Simulation summary

TaMo$_{2}$ (Fmmm), (100) surface, 6.3-Å-thick slab
functional: r2SCAN+SOC
vacuum work function: 3.86 eV

BiSbSeTe$_{2}$ (P1), neutral vacancy on the tellurium sublattice (next to 3 Bi and 3 Sb), supercell size: 30 atoms
functional: PBE+D3(BJ)
average outward displacement of the defect's nearest neighbors: -0.176 Å
maximum atomic displacement in the host lattice: 0.463 Å

MgGeO$_{3}$ (magnesium metagermanate) (C2/m)
functional: GGA-PBEsol
effective mass of electrons: 0.31 mₑ

cassiterite (tin dioxide), (100) surface, 9.7-Å-thick slab
functional: rigid-ion Morse (force field)
γ$_{surf}$: 2.20 J m-2

ordered GaTe$_{0.5}$Se$_{0.5}$ (P-3m1), 2D sheet, layer count 3
functional: rev-vdW-DF2
remark: doubtful
E$_{vac}$ − E$_{CBM}$: 4.42 eV

Heusler LuCu$_{2}$In
functional: PBE+D3
remark: doubtful: it includes the strain energy of another functional's geometry
formation energy from the elements: -0.32 eV per atom

brucite-type H$_{2}$CdO$_{2}$, 2D sheet, layer count 2
functional: PBE+D3(BJ)
E$_{vac}$ − E$_{CBM}$: 2.38 eV

ordered In$_{0.5}$Ga$_{0.5}$N (P3m1)
functional: GGA-PBEsol
calculated widest DOS gap near the Fermi level E$_{F}$: 0.312 eV
calculated gap between the highest occupied and lowest unoccupied levels: 0.312 eV
lab value: In0.5Ga0.5N (alloy, wurtzite, P63mc): band gap = 1.75 eV (film, 295 K, optical absorption)

fcc silver, substitutional iron atom, 1-in-27 replacement
functional: PET-OMat-S (machine-learned potential)
substitution energy E$_{sub}$: 1.31 eV

2H-WTe2 (P63/mmc)
functional: LDA (VWN)
calculated lowest direct bandgap: 0.997 eV

Ge$_{3}$C (P-4m2)
functional: MACE-MPA-0 (machine-learned potential)
V/N: 16.7 Å3/atom

TiSiN2O (Cc), (010) surface, 11.6 Å film
functional: HSE
calculated VBM–CBM gap: 3.06 eV

AgSnSe$_{2}$ (silver tin diselenide) (R-3m), gallium substituting for tin, 1-in-7 replacement
functional: GGA-PBE
density of states within about 0.4 eV of the Fermi energy: 0.273 states/eV per atom

In$_{2}$GaP$_{3}$ (P3m1), neutral vacancy on the gallium sublattice, 24-atom cell, chemical potentials of the pure elements
functional: r2SCAN+D3(BJ)-ATM
remark: doubtful: it includes the strain energy of another functional's geometry
defect formation energy: 4.58 eV

Zn3S2Se (Cc), (010) surface, 17.2 Å film
functional: LDA
mean nearest-neighbor separation: 2.287 Å
height difference between the highest and lowest nuclei in the film: 15.62 Å
smallest interatomic separation: 2.217 Å

InGaAlAs3, (10-10) film, about 7 Å thick (on the ordered crystal's own axes), with P for the outermost As
functional: LDA
E$_{vac}$ − E$_{CBM}$: 4.30 eV

PbCdSeTe (R3m)
functional: PET-OMAD-S (machine-learned potential)
V/N: 27.5 Å3/atom

HfSiTe (hafnium silicon telluride), iodine substituting for tellurium in a sheet, biaxial ε$_{∥}$ = +0.5%, doping level 1 in 8
functional: GGA-PBEsol
remark: doubtful
density of states within about 0.4 eV of the Fermi energy: 0.283 states/eV per atom

In$_{6}$TeS$_{5}$, 2D sheet
functional: HSEsol
remark: doubtful
E$_{vac}$ − E$_{CBM}$: 4.14 eV

AuI (gold(I) iodide) (P4$_{2}$/ncm), 2D sheet, layer count 2
functional: LDA
effective mass of electrons: 0.72 mₑ

ordered Sn$_{0.5}$Si$_{0.5}$C (P3m1), neutral vacancy on the tin sublattice (site 3 of 3), supercell size: 36 atoms
functional: PBEsol+D3(BJ)
remark: doubtful: the moment doesn't fit the electron count, so bands are partly filled on this k-mesh
net spin magnetisation per cell: 2.16 μB
maximum local spin moment: 0.660 μB

FeB-type hafnium monosilicide, (001) surface, 7.8-Å-thick slab
functional: GGA-PBEsol
density of states within about 0.2 eV of the Fermi energy: 0.779 states/eV per atom

Ge$_{3}$Si$_{3}$SeN$_{7}$ (R3), near pair
functional: GGA-PBEsol
pair interaction energy E$_{int}$ (negative values indicate attraction): -2.495 eV

Nb3Mo4 (C2/m), (001) surface, 7.1 Å film
functional: GGA-PBE
mean nearest-neighbor separation: 2.662 Å
height difference between the highest and lowest nuclei in the film: 5.704 Å
smallest interatomic separation: 2.611 Å